Simulation summary

With HSEsol, we obtain for a 2D slab of In2 S3 a calculated band gap of 2.65 eV.
With HSE06@PBE, we obtain for rhombohedral Al1 Ga1 O3 in R-3 a calculated band gap of 5.48 eV. Experimentally, Al1 Ga1 O3 (alloy, R-3c) has a band gap of 6.45 eV (film, XPS energy-loss onset).
Calculations on trigonal C1 Hf1 N2 Ti2 in P-3m1 (on the lattice of Ti2VCN2) with DFT-PBE yield a resistivity times mean free path, ρλ (along c) of 10.20 10⁻¹⁶ Ω m².
Calculations on monoclinic B1 Ga1 N4 Y2 in Pm with HSEsol yield a calculated band gap of 2.79 eV.
Calculations on monoclinic ordered Hf0.5Ti0.5N in C2/m (+2.4% biaxial strain in the (001) plane, other dimensions held) with DFT (r2SCAN) yield a mean distance to the nearest neighbour of 2.163 Å, a shortest distance from Ti to its first shell of neighbours of 2.141 Å and a longest distance from Ti to its first shell of neighbours of 2.301 Å.
Calculations on orthorhombic Cu1 Hg1 I4 Li1 in P222 with HSEsol yield a calculated band gap of 1.75 eV.
Calculations on orthorhombic C1 N4 Si2 in Aea2 (-2% biaxial strain in the (001) plane) with GFN1-xTB (tight binding) yield a volume of 14.0 Å³ per atom.
Calculations on rhombohedral Bi1 Sb1 Se4 Sn1 in R3m with revTPSS yield a calculated band gap of 0.00 eV.
Calculations on cubic Co1 F6 Fe1 Rb2 in Fm-3m with PBE+U yield a net moment of 0.70 μB per atom.
Calculations on hexagonal Br2 P1 Pb2 Rb1 in P-6m2 (-1% biaxial strain in the (0001) plane) with DFT-PBEsol yield an energy relative to the unstrained cell of 1.081 meV/atom and a mean in-plane stress, positive in tension of -0.516 GPa.
Calculations on B1 HfN (-3% biaxial strain in the (001) plane) with DFT-PBE yield a volume of 11.2 Å³ per atom. Measurements on unstrained HfN (Fm-3m) find a volume of 11.53 Å³/atom (diffraction).
Calculations on tetragonal Nd2 O6 Ti1 Zn1 in P4/mmm (at 10 GPa) with rigid-ion Morse (force field) yield a volume of 11.6 Å³ per atom.
With PET-OMat-S (machine-learned potential), we obtain for cubic perovskite SrTiO3 (+3% uniaxial strain along [001]) a lowest optical phonon at the zone centre (negative if imaginary) of -244.0 cm⁻¹.
With DFT-PBEsol, we obtain for cubic Co1 Pt1 in Pm-3m a volume of 13.1 Å³ per atom. Experimentally, Co1 Pt1 (P4/mmm) has a volume of 13.34 Å³/atom (diffraction).
With MACE-MPA-0 (machine-learned potential), we obtain for rhombohedral Li2 O3 Ta2 Te3 in R3 a volume of 19.7 Å³ per atom.
Calculations on trigonal ordered Ga0.5Al0.5N in P3m1 (+2% biaxial strain in the (0001) plane) with PBE+D3 yield an energy relative to the unstrained cell of 11.35 meV/atom and a mean in-plane stress, positive in tension of 8.099 GPa.